According to PBEsol, TlInP2Se6 [P-1] has a unit cell dimension a of 6.434 Å, a lattice parameter b of 7.572 Å, a c-axis lattice parameter of 12.063 Å, a unit cell angle ∠(b, c) of 100.77 °, a beta of 93.63 ° and a unit-cell parameter γ of 113.22 °.
In the lab, SrCl2 (Fm-3m) shows a volume of 28.30 Å³/atom (diffraction). According to LDA, fluorite-type SrCl2 [Fm-3m] has a V/N of 26.2 Å3/atom.
As measured, FeSO4·H2O (C2/c) has a volume of 10.12 Å³/atom (diffraction). According to PBEsol, at 300 K with vibrations, on the crystal relaxed again in that, szomolnokite (FeSO4·H2O) [C2/c] has a V/N of 10.2 Å3/atom.
According to r²SCAN, EuZn2P2 [P-3m1] has a formation enthalpy of -0.86 eV atom⁻¹.
In experiments on TmZn (Pm-3m), a = 3.516 Å (CsCl type, 298 K). According to rev-vdW-DF2, TmZn [Pm-3m] has a unit cell dimension a of 3.487 Å.
At the PBE level, zircon-type YCrO4 shows a magnetization M of 0.17 μ_B/atom.
At the r2SCAN+rVV10 level, Co3O4 [Fd-3m] (remark: the highest polar mode's) shows a zone-center TO phonon frequency of 661 cm-1.
In the lab, CsI (Pm-3m) shows a band gap of 6.4 eV (host lattice of activated phosphor). According to r2SCAN+rVV10 with independent particles and HSE06's gap, where absorption reaches 1 per μm, CsCl-type CsI (on the r2SCAN+rVV10 structure) (remark: by direct transitions alone, 0.09 eV above the indirect gap) has a theoretical optical band gap of 5.06 eV.
According to PBEsol, ZnSO4·7H2O [P2_12_12_1] has a bulk modulus K of 29 GPa.
As measured, Rh (Fm-3m) has a C44 of 184 GPa (single crystal). According to optB88-vdW, Rh [Fm-3m] has a second-order elastic constant C33 of 408 GPa, a second-order elastic constant C44 of 178 GPa and a second-order elastic constant C66 of 178 GPa.
At the LAK level, Cr5B3 [I4/mcm] shows a μ_spin(Cr) of 1.90 μB.
Measurements on Co2Al5 (P63/mmc) find a formation enthalpy of -294 kJ/mol (ε). According to HSE06, Co2Al5 [P6_3/mmc] has a formation enthalpy of -0.31 eV atom⁻¹.
At the vdW-DF2 level, dwornikite (NiSO4·H2O) shows a formation enthalpy of -1.14 eV atom⁻¹.
According to vdW-DF2, Y5Pb3 [P6_3/mcm] has a V/N of 31.4 Å3/atom.
At the B3LYP level, LuAu2 [I4/mmm] shows a formation enthalpy of -0.95 eV atom⁻¹.
Measurements on ZnBr2 (I41/acd) find a formation enthalpy of -76 kcal/mol. At the BEEF-vdW, with its ensemble's spread level, ZnBr2 [I41/acd] shows a formation enthalpy of -0.93 eV atom⁻¹.
Experimentally, Mg2Pb (Fm-3m) has a = 6.836 Å (300 K). At the rVV10 level, Mg2Pb [Fm-3m] shows a unit cell dimension a of 6.952 Å.
At the LC-ωPBE level, K3B6O10Br [R3m] (on the r2SCAN structure) shows a theoretical band-gap energy of 12.11 eV.
At the LDA level, Pr2Te4O11 [C2/c] shows a unit cell dimension a of 12.483 Å, a lattice parameter b of 5.169 Å, a c-axis lattice parameter of 16.075 Å and a beta of 106.61 °.
According to r2SCAN+rVV10, monoclinic NdPO4 has a second-order elastic constant C33 of 219 GPa, a second-order elastic constant C44 of 59.0 GPa and a second-order elastic constant C66 of 55.6 GPa.
At the B3LYP level, orthorhombic perovskite TbFeO3 (remark: in its own antiferromagnetic order; 4f moments left out) shows a magnetization M of 0.00 μ_B/atom.
According to HSE06, Tl4Ta2S11 [P-1] (on the r2SCAN+rVV10 structure) has a theoretical minimum vertical gap between the valence and conduction bands of 2.19 eV.
In the lab, NaBiO3 (R-3) shows a volume of 14.30 Å³/atom (diffraction). According to optB88-vdW, ilmenite NaBiO3 [R-3] has a V/N of 14.7 Å3/atom.
At the BLYP level, orthorhombic perovskite SrHfO3 [Pnma] shows a V/N of 14.3 Å3/atom.